Computed values

| compound | symmetry | system | functional | result | experimental value |
|---|---|---|---|---|---|
| C2Hf5N3 | R-3m | - | SCAN | density of states within about 0.2 eV of the Fermi level 0.207 states/eV per atom | - |
| Ba3O9SrTa2 | P-3m1 | under biaxial strain of +2% in the (11-20) plane, other dimensions fixed | PBEsol | hole mass (harmonic mean over directions) 1.753 m_e; energy relative to the unstrained cell 7.825 meV/atom; mean in-plane stress, positive in tension 4.079 GPa | - |
| Ge2MgO6Zn | R3 | - | GW (G0W0 from PBE) | calculated band gap 5.07 eV | - |
| O3RuSr | Imma | pressure: 5 GPa | LDA | density of states at the Fermi level 0.690 states/eV per atom; spin polarisation near the Fermi level 5.33 %; largest spin moment on one atom 0.680 μB | O3RuSr (Pnma) at ambient pressure: ordered moment 1.4 μB (for Ru, neutron powder diffraction) |